Computed values

β-MoB, biaxial ε∥ = -0.5%, (100) plane by r²SCAN -> cell parameter a 3.157 angstrom, unit cell dimension b 8.453 angstrom, lattice parameter c 3.068 angstrom, D_calc 8.660 g/cc, mean nearest-neighbour (NN) spacing 2.077 angstrom, d_min(B–first shell) 1.839 angstrom [measured: MoB (Cmcm): a = 3.142, b = 8.496, c = 3.072 Å (on the paper's own axes); unstrained MoB (β, orthorhombic, Cmcm): density = 8.5 g/cm³]
orthorhombic Ni2Pd6Fe (Fmmm, #69), biaxial ε∥ = +2.4%, (001) plane by PBEsol -> cell parameter a 3.912 angstrom, unit cell dimension b 11.28 angstrom, lattice parameter c 11.11 angstrom, D_calc 11.00 g/cc, mean nearest-neighbour (NN) spacing 2.566 angstrom, d_min(Pd–first shell) 2.565 angstrom